{"formula": "MoO3", "sg": "P63", "case": "-2.4% biaxial strain in the (10-10) plane", "xc": "r²SCAN+SOC", "theoretical minimum direct band gap [eV]": 2.773, "expt.": "MoO3 (orthorhombic alpha-MoO3, Pnma): smallest direct gap = 3.2 eV (nanostructure, diffuse reflectance spectroscopy)"}
{"formula": "MgBeSn2P2As2", "sg": "P1", "case": "+3% biaxial strain in the (001) plane, other dimensions held", "xc": "HSE06", "theoretical minimum direct band gap [eV]": 1.317, "strain energy [meV/atom]": 17.88, "mean biaxial stress (tension positive) [GPa]": 3.832}
{"formula": "InGa3PSb3", "sg": "Pmm2", "xc": "HSE06", "theoretical minimum direct band gap [eV]": 0.520}
{"formula": "tetragonal AlGa2ScN4", "sg": "P-42m, #111", "case": "-2.4% (100) biaxial strain", "xc": "HSE06", "theoretical minimum direct band gap [eV]": 4.202}
{"formula": "VSbO5", "sg": "C2/c", "xc": "HISS", "theoretical minimum direct band gap [eV]": 4.571}
{"formula": "PtSe2", "sg": "R-3m", "case": "at 2 GPa", "xc": "r²SCAN+D3(BJ)", "remark": "doubtful: the gap is so narrow that the bands may be crossed or inverted", "theoretical minimum direct band gap [eV]": 0.789}
{"formula": "monoclinic ZnNa2GeS3Te", "sg": "Cm, #8", "xc": "HSE06", "theoretical minimum direct band gap [eV]": 1.919, "directionally averaged hole effective mass (harmonic mean) [m_0]": 0.879}
{"formula": "triclinic TiZrHfTeSe5", "sg": "P1, #1", "xc": "r²SCAN+D3(BJ)", "remark": "doubtful: the gap is so narrow that the bands may be crossed or inverted", "theoretical minimum direct band gap [eV]": 0.629}
{"formula": "Cd3ZnS2Te2", "sg": "Pmm2", "xc": "HSE06", "theoretical minimum direct band gap [eV]": 1.436}
{"formula": "wurtzite BeSe", "sg": "P63mc", "case": "+1.5% biaxial strain in the (11-20) plane", "xc": "DD-r²SCANH", "theoretical minimum direct band gap [eV]": 5.456, "expt.": "unstrained BeSe (zincblende, F-43m): smallest direct gap = 5.5 eV (direct gap at zone centre)"}
{"formula": "cubic copper(I) tetracyanoborate", "sg": "P-43m, #215", "xc": "HSE06", "theoretical minimum direct band gap [eV]": 4.938}
{"formula": "tetragonal ZnBeS2", "sg": "P-4m2, #115", "case": "+3% uniaxial strain parallel to [001]", "xc": "HSE06", "theoretical minimum direct band gap [eV]": 4.317}
{"formula": "hexagonal Al5C3N", "sg": "P63mc, #186", "case": "-1.5% (10-10) biaxial strain", "xc": "evGW0@r²SCAN", "theoretical minimum direct band gap [eV]": 2.434}
{"formula": "Pb2SnSSe2", "sg": "Imm2", "xc": "HSE06", "theoretical minimum direct band gap [eV]": 0.388}
{"formula": "orthorhombic Ga3InAs2Sb2", "sg": "Amm2, #38", "case": "at 6 GPa", "xc": "r²SCAN+D4", "remark": "doubtful: the gap is so narrow that the bands may be crossed or inverted", "theoretical minimum direct band gap [eV]": 0.142}
{"formula": "tetragonal Sr4SbPBr2", "sg": "I-4m2, #119", "xc": "r2SCAN", "theoretical minimum direct band gap [eV]": 1.575}
{"formula": "tetragonal AgCsI2", "sg": "P4/nmm, #129", "xc": "DD-r²SCANH", "theoretical minimum direct band gap [eV]": 4.310}
{"formula": "tetragonal Al3P2Sb", "sg": "I-4m2, #119", "case": "+2% (001) biaxial strain", "xc": "HSEsol", "theoretical minimum direct band gap [eV]": 1.775}
{"formula": "wurtzite boron phosphide", "xc": "M06-HF", "theoretical minimum direct band gap [eV]": 7.614, "expt.": "BP (F-43m): smallest direct gap = 4.25 eV (film, photo- and electroreflectance)"}
{"formula": "monoclinic HfSn2GeN4", "sg": "Cm, #8", "xc": "HSE06", "theoretical minimum direct band gap [eV]": 2.258}
{"formula": "tetragonal LiNaS", "sg": "P4/nmm, #129", "xc": "DD-r²SCANH", "theoretical minimum direct band gap [eV]": 5.333}
{"formula": "trigonal Hg2Cd3MgTe6", "sg": "P3m1, #156", "xc": "HSE06", "theoretical minimum direct band gap [eV]": 0.869}
{"formula": "monoclinic AgCsO2", "sg": "C2/c, #15", "xc": "HSEsol+SOC", "theoretical minimum direct band gap [eV]": 3.248}
{"formula": "rhombohedral indium monosulfide", "sg": "R3m, #160", "xc": "vdW-DF2", "remark": "doubtful: the gap is so narrow that the bands may be crossed or inverted", "theoretical minimum direct band gap [eV]": 0.120, "expt.": "InS (Pnnm): smallest direct gap = 2.45 eV (single crystal, 290 K, electroreflectance)"}